Compound	Symmetry	Theory	Remark	Result	expt.
NaMn3O6	Cm	DFT-PBE	-	largest local moment 3.63 Bohr magnetons; magnetization 0.21 T; ferromagnetic stabilization energy relative to the lowest competing magnetic order -60 meV per magnetic atom	-
CoFeO₅P	Imma, orthorhombic	DFT-r2SCAN	-	theoretical density 4.26 g/cm^3; energy above the lowest-energy combination of other phases 36 meV/atom; cohesive energy per atom 5.26 eV atom⁻¹; electronic density of states at the Fermi level N(EF) 0.31 per eV per atom	-
RbAuF₄ (rubidium tetrafluoroaurate)	I4/mcm, tetragonal	the Bethe-Salpeter equation (on r2SCAN's bands)	-	lowest singlet exciton binding energy from the Bethe–Salpeter equation 4.502 eV; energy of the first non-dark singlet exciton relative to the lowest singlet 2577 meV; energy of the lowest singlet exciton relative to the lowest triplet 477.1 meV	-
MnBr₂ (manganese(II) bromide)	P1̄, triclinic	r2SCAN+U+rVV10	-	magnetization M 1.11 μB per atom	-
calcium cobalt gallium phosphide Ca₂Co₄GaP₃	Amm2, orthorhombic	DFT-r2SCAN	-	largest local moment 0.56 Bohr magnetons; magnetization 0.00 T; absolute value of the spin polarization at EF 0.0 %; ferromagnetic stabilization energy relative to the lowest competing magnetic order -1 meV per magnetic atom	-
Zr₃Ca₇Sb₂O₁₈	P1, triclinic	DFT-r2SCAN	-	theoretical density 4.65 g/cm^3; energy above the lowest-energy combination of other phases 1 meV/atom; cohesive energy per atom 6.02 eV atom⁻¹	-
PbZrSiO5	C2/c	r2SCAN+rVV10	-	E_f -2.89 eV atom⁻¹	-
C14 Be₂Fe	P6₃/mmc, hexagonal	DFT-PBE	-	largest local moment 1.94 Bohr magnetons; magnetization 0.82 T; absolute value of the spin polarization at EF 10 %; ferromagnetic stabilization energy relative to the lowest competing magnetic order 94 meV per magnetic atom	saturation moment per atom 0.65 μB (magnetization)
WOs8Pd	Amm2	DFT-r2SCAN	-	theoretical density 21.16 g/cm^3; cohesive energy per atom 7.67 eV atom⁻¹; electronic density of states at the Fermi level N(EF) 0.59 per eV per atom	-
Co₆Mn₆BP₅	P2₁/m, monoclinic	DFT-r2SCAN	-	atomic volume 11.0 Å^3/atom	-
ScHfAl	P63/mmc	DFT-PBE	-	theoretical density 6.77 g/cm^3; energy above the lowest-energy combination of other phases 49 meV/atom; cohesive energy per atom 4.93 eV atom⁻¹; electronic density of states at the Fermi level N(EF) 1.25 per eV per atom	-
LuNbO₄ (lutetium niobate)	P4/nbm, tetragonal	r2SCAN+U	-	theoretical density 7.86 g/cm^3; energy above the lowest-energy combination of other phases 12 meV/atom	-
manganese uranium fluoride MnUF₆	P2₁/m, monoclinic	r2SCAN+U	-	atomic volume 12.3 Å^3/atom	-
praseodymium lutetium selenide PrLuSe₃	Cmcm, orthorhombic	DFT-HSE06	4f levels left out	computed Eg^dir 1.51 eV	-
potassium erbium telluride KErTe₂	R3̄m, rhombohedral	DFT-PBE	-	atomic volume 35.6 Å^3/atom	volume 34.06 Å³/atom (diffraction)
Ca3AlN3	C2/m	DFT-r2SCAN	-	magnetization M 0.00 μB per atom	-
KGdS2	R-3m	DFT-PBE	-	largest local moment 6.89 Bohr magnetons; magnetization 0.00 T; ferromagnetic stabilization energy relative to the lowest competing magnetic order -5 meV per magnetic atom	-
TcK₂OCl₄	P4/mmm, tetragonal	r2SCAN+rVV10	-	computed VBM–CBM gap 0.93 eV	-
Na3AuS2	R-3c	DFT-r2SCAN	-	theoretical density 3.95 g/cm^3; cohesive energy per atom 3.16 eV atom⁻¹	-
Ho-Mg-Au compound HoMg₃Au₄	Im3̄m, cubic	vdW-DF3-opt2	-	E_f -0.64 eV atom⁻¹	-
uranium aluminum carbide U₄Al₂C₃	P4/mmm, tetragonal	DFT-PBE	-	atomic volume 17.1 Å^3/atom	-
Be₄Mn₂As₂Te₃	I4̄m2, tetragonal	DFT-HSE06	-	computed Eg^dir 1.07 eV	-
TaOIBr	C2/m, monoclinic	r2SCAN+rVV10	-	atomic volume 24.5 Å^3/atom	-
CuBS₂	P3m1, trigonal	r2SCAN+rVV10	-	E_f -0.23 eV atom⁻¹	-